First-principles data

Compound  Symmetry  System  measured  Functional  Remark  Result
Co  Fm3̄m, #225  self-supporting film (orientation (110), thickness 1.84 nm), thickness of 15 atomic planes  -  r2SCAN on rescaled PBEsol geometries  a lower magnetic state may have been missed  density of states at the Fermi level 0.706 states/(eV atom)
transfer of one hydrogen atom from CH₃CH(CH₃)OH* to the surface, leaving CH₃CH(CH₃)O*, on Ru(0001) initially covered with 1.9 Cp rings/nm²  -  simulation cell of 1.59 nm² in the surface plane  -  optB88-vdW//rev-vdW-DF2  the same calculation in rev-vdW-DF2 missed its lab check on clean surfaces' barriers  reaction barrier measured from the adsorbed reactant 0.59 eV
Ni (100) surface  Fm3̄m, #225  assuming the surface does not reconstruct  work function = 5.22 eV ((100) face, photoelectric)  r2SCAN+rVV10 on rescaled PBEsol geometries  not checked against measurements  WF 5.07 eV
hexagonal La₂O₃  -  nearest-neighbor Ge_{La}–N_{O} pair, charge +1, spin 1/2, on the O site with 4 La at a mean 2.39 Å, about C1 symmetry, nucleus: La with 6 O at 2.36 to 2.69 Å and 1 N at 2.73 Å, 2.73 Å from the atom with the most spin  -  DD-PBE0 on HSE06 geometries  this charge is never the stable one; the isotropic part lacks core polarization  A_iso(¹³⁹La) 39.2 MHz; ¹³⁹La dipolar hyperfine term A_dip (A∥ = A_iso + 2A_dip) 15.5 MHz
OH-terminated amorphous InGaZnO₄ (6.9 OH nm⁻²)  -  band of the torsion of OH bonded to Ga (one mode per cell) at the reacting site before the step O-HfCl3* + H2O → O-HfCl2(OH)* + HCl (earlier: HfCl4 binds at O-H and loses Cl as HCl), lateral cell size 1.2 nm²  -  r2SCAN+rVV10  such values missed their lab check in r2SCAN+rVV10; one small patch, and a learned potential made the glass; other bonds also changed, which the equation doesn't show  harmonic wavenumber 579 cm-1; harmonic frequency with H replaced by D 423 cm-1
initially bare 4H-SiC(11-20), after adsorbing 3.7 HBr per nm²  -  removal of one surface atom as SiBr(g), 1.07 nm² cell  -  r2SCAN+rVV10  not checked against measurements; an upper bound  energy of removal at the most favourable site found, using surface ligands where any are needed 7.87 eV
β-Ga₂O₃  -  nearest-neighbor C_{O}–Mg_{Ga} pair, charge +2, spin 1/2, on the O site with 3 Ga at a mean 1.91 Å and the Ga site with 6 O at a mean 2.00 Å, about C1 symmetry, nucleus: O with 1 C at 1.40 Å and 2 Ga at 1.95 to 2.05 Å, 1.4 Å from the atom with the most spin  -  HSE06  -  smallest-magnitude principal value of the ¹⁷O hyperfine tensor -6.23 MHz; principal component of A(¹⁷O) with the second-largest magnitude -8.72 MHz; ¹⁷O A-tensor eigenvalue of largest magnitude -58.5 MHz; core spin-polarisation contribution to A_iso(¹⁷O) 11.8 MHz
amorphous In-Ga oxide (In:Ga = 1:2)  -  O atom (neighbours Ga at 1.77 Å (which has 4 O), In at 2.13 Å (4 O), In at 2.14 Å (6 O); 2.95 Å from the defect) at an O vacancy (charge 0; the missing O was bonded to 3 Ga; nearest metals Ga at 1.5 Å, In at 2.2 Å, Ga at 2.8 Å, Ga at 2.9 Å and Ga at 3.4 Å), 1 eV broadening, energy scale calibrated to ZnO's measured peak  -  LAK with a full core hole on r2SCAN geometries  such values missed their lab check; a learned potential made the glass  O K-edge onset energy (σ = 0.25 Mb) 531.91 eV; centroid energy of the O K-edge absorption spectrum between 528 and 548 eV 538.70 eV; oxygen K-edge absorption peak energy (1st of 2 peaks) 533.8 eV; energy of the 2nd of 2 peaks in the O K-edge XANES 537.8 eV
amorphous Ga-Zn-O with Ga:Zn = 1:1  -  H atom (of a hydroxyl; nearest O at 0.970 and 2.42 Å; its O has Ga at 1.88 Å (which has 5 O), Zn at 2.12 Å (4 O)) at interstitial H (charge +1; as a hydroxyl; nearest metals Ga at 2.4 Å, Zn at 2.7 Å, Ga at 2.8 Å, Zn at 2.8 Å and Ga at 3.4 Å)  -  r2SCAN  such values missed their lab check, which had only other elements; a learned potential made the glass  ²H C_Q 0.286 MHz; electric field gradient asymmetry parameter 0.06
hydroxylated monoclinic HfO₂(1̄11) slab carrying 2.3 terminal OH groups, 2.3 bridging OH groups and 2.3 H₂O molecules per square nanometer of surface  -  F atom (bonded to Hf of the surface; accepting 2 H bonds from O) of reacted HF (split into F (on Hf) and H (on O)), adsorbed at an areal density of 0.76/nm²  -  PBEsol ΔSCF on r2SCAN+rVV10 geometries  its lab check passed, but had no case like this; other products may be lower  F 1s binding energy (referenced to the vacuum level of the adsorbate-free surface, calibrated to one measured line) 689.46 eV
Mo(110)/BCC Ta(110) coincidence interface doped with Zn  -  area per solute 0.63 nm², surface cell ratio 9:8, relative rotation 19.5°, residual Ta strain 1.1% / 1.1%  -  PBEsol  not checked against measurements; an idealized interface, with no sites tried inside the Ta; an atom of the conductor has entered the other material  energy change on moving the solute from a substitutional site in bulk Mo to the most stable segregation site -0.32 eV
reaction AlH2(N(CH3)2)* → AlH2* + N(CH3)2* on Al-terminated D023-ZrAl3(110)  -  -  -  harmonic transition-state theory on optB88-vdW//rev-vdW-DF2  the same calculation in rev-vdW-DF2 missed its lab check on barriers  log10(k_f/s⁻¹) at 200 °C 5.1; log10(k_f/s⁻¹) at 300 °C 6.6; log10(k_f/s⁻¹) at 400 °C 7.6; log10 of the reverse rate constant in s⁻¹ at 300 °C, per site at unit coverages 6.9; log10 of the reactive uptake coefficient per gas-surface collision at T = 300 °C 0.0
Ge(100)-(2×1):H with one H bonded to each Ge of every dimer  -  band of the umbrella of CH3 bonded to C (mixed with the wag of CH2 bonded to C and N; one mode per cell) at the reacting site after the step Ge-H* + Hf(NEtMe)4 → Ge-NEtMe* + HfH(NEtMe)3, lateral cell size 1.3 nm²  -  rev-vdW-DF2  not checked against measurements; the product may have lower forms  integrated IR absorption intensity per cell, polarised along the surface normal 7.2 km/mol
W adatom on freestanding monolayer 2H-WS₂ under 4% biaxial tensile strain  -  -  -  HSE06  the adatom has sunk in, nearly as a split interstitial; the same atoms are lower as another defect; such values missed their lab check  (0/−) level relative to the valence band maximum 1.46 eV; (0/−) level's depth below the conduction band minimum -0.08 eV; ε(0/-1) vs. vacuum -4.43 eV
TiSi2  Fddd  dissolved V, rich limits set by the pure elements or spontaneous vacancies, ignoring other compounds  -  RPBE on r2SCAN geometries  not checked against measurements  Ti-rich equilibrium activation enthalpy of interstitial diffusion, with its most stable site as the zero of energy 2.84 eV; Si-rich equilibrium activation enthalpy of interstitial diffusion, with its most stable site as the zero of energy 4.39 eV
h-BN  P63/mmc  O on N's site next to a vacancy of B, at the measured lattice, charge -1, spin 1/2, about C2v symmetry, nucleus: O with 2 B at 1.36 to 1.37 Å, part of the defect, 2.71 Å from the atom with the most spin  -  r2SCAN on HSE06 geometries  -  ¹⁷O C_Q 5.92 MHz; spin-up minus spin-down electron count in the atom's Voronoi cell 0.001 electrons
(111)-oriented silicon with its outermost atoms capped 1:1 by OH  -  surface Si atom (bonded to 3 Si, and to C of the adsorbate; 1.6 Å below the adsorbate-free surface's top heavy atom) beside reacted InMe3 (split into C2H7InO (with OH from the slab, with no bond to the surface) and CH3 (on Si)), adsorbed at an areal density of 0.87/nm²  -  HSE06 ΔSCF on r2SCAN+rVV10 geometries  its lab check passed, but had no case like this; an idealized termination; other products may be lower  Si 2p3/2 binding energy (referenced to the vacuum level of the adsorbate-free surface, calibrated to one measured line) 103.94 eV; Si 2p3/2 CLS relative to the substrate component 0.15 eV
Al(CH₃)₂Cl* → Al(CH₃)₂* + Cl* step on Al/Ni-terminated NiAl(110) carrying 1.2 preadsorbed 1,4-diisopropyl-1,4-diazabutadiene (iPr-dad) ligands per nm²  -  1.64 nm² cell, iPr-dad: 1,4-diisopropyl-1,4-diazabutadiene  -  r2SCAN+rVV10//rev-vdW-DF2  the same calculation in rev-vdW-DF2 missed its lab check on clean surfaces' barriers; the saddle has no imaginary mode on a rigid slab  reaction barrier measured from the adsorbed reactant 0.13 eV; transition-state energy referenced to the vapor-phase reactant -1.39 eV
non-crystalline In–Ga–Zn oxide with [In]:[Ga]:[Zn] = 1:3:6  -  O atom (bonded to 1 In, 1 Ga and 1 Zn; 2.32 Å from the defect) at interstitial H (charge -1; as H on metal; nearest metals Zn at 1.7 Å, Zn at 1.7 Å, Ga at 2.9 Å, Zn at 3.1 Å and Ga at 3.4 Å)  -  LAK on r2SCAN geometries  such values missed their lab check; a learned potential made the glass; usually not the lowest form at this charge  nuclear quadrupole coupling constant C_Q of ¹⁷O 5.36 MHz
In₂O₃ in the Ia-3 structure with 3.12% substitution of In by As (9.5×10²⁰ cm⁻³)  -  charge-neutral periodic doping, site bonded to 6 oxygen atoms, cell fixed to the undoped r2SCAN lattice, dopant site symmetry 1, no spin-orbit interaction  -  TASK on r2SCAN geometries  not checked against measurements; another form is close in energy, and other methods may prefer it  v_doped/v_undoped (conduction band velocity, supercell folding corrected, at the filling level for one electron per dopant) 0.95; spectral weight of the unfolded conduction band at the hypothetical E_F for n = N_dopant 89 %; As character of the conduction band at the Fermi level corresponding to one electron per dopant 1.4 %; percentage contribution of the replaced atom to the undoped conduction band, at the level it would fill to if each dopant gave one electron 1.7 %
out-diffusion of oxygen at the (111) face of copper  -  3 O adatoms per cell (5.9 per nm²), the least tightly bound one going from its lowest-energy absorbed state 2.15–4.3 Å deep to the lowest-energy one up to 2.15 Å deep, the rest staying on the surface  -  r2SCAN+rVV10 on rescaled rev-vdW-DF2 geometries  not checked against measurements; metastable, as a structure with another adatom moved lies lower; a lower minimum on the inner side makes the barrier from there higher; the saddle leads to a state with another adatom moved  overall energy barrier without zero-point correction 0.59 eV
w-AlN  -  Cr_{Al} center, spin state with total moment 2 μB for defect charge +1 and 3 μB for defect charge 0  -  r2SCAN  such values missed their lab check  lattice relaxation energy in charge state +1, starting from the relaxed structure of charge state 0 0.79 eV; HR factor, q = +1, starting at the q = 0 geometry 10; ħΩ (charge +1, +1/0 configuration coordinate) 71 meV; lattice relaxation energy in charge state 0, starting from the relaxed structure of charge state +1 0.82 eV; HR factor, q = 0, starting at the q = +1 geometry 11; ħΩ (charge 0, +1/0 configuration coordinate) 69 meV
decomposition of SiH₃N(CH₃)₂* to N(CH₃)₂* + SiH₃* on Si-covered Ru/Si-terminated RuSi(110) (CsCl structure type) at 14.4 Si/nm²  -  simulation cell of 0.97 nm² in the surface plane  -  optB88-vdW//rev-vdW-DF2  the same calculation in rev-vdW-DF2 missed its lab check on clean surfaces' barriers; the surface itself rearranges  reverse activation barrier from the separately adsorbed products 0.93 eV
wurtzite GaN  P63mc  interstitial Rh, charge +2, spin 1/2, about Cs symmetry, nucleus: Rh with 6 N at 2.15 to 2.41 Å and 6 Ga at 2.29 to 2.72 Å, part of the defect and with the most spin  -  r2SCAN on HSE06 geometries  -  spin-up minus spin-down electron count in the atom's Voronoi cell 0.651 electrons